Calculated properties

## strontium diiodide (SrI2) in Pnma
DFT (PBE) results
calculated smallest valence-to-conduction band gap at the same k-point: 3.813 eV

## alpha-manganese monotelluride, -3% biaxial strain in the (0001) plane
DFT-LDA results
remark: doubtful
N(E) within ~0.2 eV of EF: 0.221 states/eV per atom

## antifluorite dirubidium sulfide in Fm-3m, -3% biaxial strain in the (001) plane
MACE-MPA-0 (machine-learned potential) results
total energy per atom referenced to zero strain: 8.627 meV/atom
average in-plane stress (σxx + σyy)/2 (tensile > 0): -1.192 GPa

## InGa5P6 in Cm
PBE+rVV10L results
electron band mass: 0.09 m₀

## MgZn6O7 in C2/m
MACE-MPA-0 (machine-learned potential) results
formation energy per atom: -1.63 eV/atom

## dicesium trisulfide (Cs2S3) in Cmc21
r2SCAN+rVV10 results
reciprocal of the direction-averaged inverse hole effective mass: 3.190 m₀

## BaPbPI in Pmm2
DFT (PBE) results
longest P bond length in the first coordination shell: 3.108 Å

## Mn3Ir in P63/mmc
PET-OMAD-S (machine-learned potential) results
volume: 11.2 Å^3/atom

## ThCo2Ge2 in P4/nmm, spins ferromagnetic
r2SCAN meta-GGA results
remark: doubtful
highest spin magnetic moment among all atomic sites: 0.853 Bohr magnetons

## Fe2CuNi5 in Pmmm, -0.5% biaxial strain in the (001) plane
DFT (PBE) results
net spin moment: 1.11 μ_B/atom

## CdTiCl6 in R-3m
rev-vdW-DF2 results
volume: 31.4 Å^3/atom

## Al2NP in P-6m2
rev-vdW-DF2 results
remark: without LO-TO splitting
highest-frequency Γ mode without LO–TO splitting: 735 cm⁻¹

## SnSi2 in P3m1
DFT (PBE) results
volume: 25.3 Å^3/atom

## CaAl2ZrO6 in I-42m, at 5 GPa
DFT (PBEsol) results
volume: 9.5 Å^3/atom

## ditantalum pentoxide (Ta2O5) in Cmmm, at 2.5 GPa
HSE06@PBE results
calculated smallest valence-to-conduction band gap at the same k-point: 4.585 eV
experiment: Ta2O5 (Amm2) at ambient pressure: band gap 4.0 eV (powder, diffuse reflectance)

## Ba2TaSnO6 in P4/mmm
r2SCAN meta-GGA results
formation energy per atom: -2.83 eV/atom

## Ga2AlPAs2 in P3m1, -0.75% biaxial strain in the (11-20) plane
MACE-MPA-0 (machine-learned potential) results
total energy per atom referenced to zero strain: 1.201 meV/atom
average in-plane stress (σxx + σyy)/2 (tensile > 0): -1.144 GPa

## InGaAlSb3 in Cm, Cm order with 57% unlike pairs
PET-OMat-S (machine-learned potential) results
longitudinal acoustic velocity (polycrystalline average): 3.840 km/s
speed of sound (shear waves, polycrystal): 2.160 km/s
ΘD (elastic): 224.9 K

## W6C5 in C2/m
SevenNet-0 (machine-learned potential) results
volume: 11.2 Å^3/atom

## SrAl2TiO6 in P4/mmm, on the lattice of SrAl2ZrO6
DFT (PBE) results
calculated smallest valence-to-conduction band gap at the same k-point: 0.863 eV

## BaAl2ZrO6 in P4/mmm
r2SCAN meta-GGA results
remark: doubtful: it includes the strain energy of another functional's geometry
formation energy per atom: -3.19 eV/atom

## YAlO3 in R-3c, -3.6% uniaxial strain along [0001]
PET-OMat-S (machine-learned potential) results
volume: 10.1 Å^3/atom
experiment: unstrained YAlO3 (P63/mmc): volume 12.34 Å³/atom (diffraction)

## Nb3CrC2 in Cm, on the lattice of Nb3WC2
DFT (PBEsol) results
net spin moment: 0.02 μ_B/atom

## Ga4Sn3Si in I-42m
DFT (PBEsol) results
theoretical density: 6.516 g/cc
nearest-neighbor distance averaged over all atoms: 2.644 Å
a-axis lattice constant: 7.529 Å
c: 5.963 Å
⟨dNN⟩ (Si site, 10-fold coordination): 3.100 Å

## L10 PdZn in P4/mmm, -0.8% uniaxial strain along [001]
DFT (PBE) results
remark: without LO-TO splitting
highest-frequency Γ mode without LO–TO splitting: 176 cm⁻¹

## FeWSn2 in P21, +1.6% biaxial strain in the (010) plane
PET-OMat-S (machine-learned potential) results
volume: 18.5 Å^3/atom

## BaSrCa2Sn2 in Pmn21
DFT (PBEsol) results
remark: doubtful: the gap is so narrow that the bands may be inverted
reciprocal of the direction-averaged inverse hole effective mass: 0.291 m₀

## TaGe in Fm-3m
r2SCAN meta-GGA results
N(E) within ~0.2 eV of EF: 0.573 states/eV per atom

## InGa5N6 in Cm
PBEsol+D3(BJ) results
calculated VBM–CBM gap: 1.32 eV

## anti-Ruddlesden-Popper Sr4Sb2O in I4/mmm
DFT (PBEsol) results
volume: 29.8 Å^3/atom

## bcc elemental chromium
PET-OMat-S (machine-learned potential) results
volume: 11.6 Å^3/atom
experiment: volume 11.99 Å³/atom (diffraction)

## spinel Y2CdS4
HSE06@PBE results
calculated smallest valence-to-conduction band gap at the same k-point: 2.138 eV